DFT results

Within vdW-DF3-opt2, SO2 (space group I41/amd) is found to have a volume of 11.1 Å³/atom. In experiments on SO2 (Aea2), the volume is 18.45 Å³/atom (143 K, diffraction).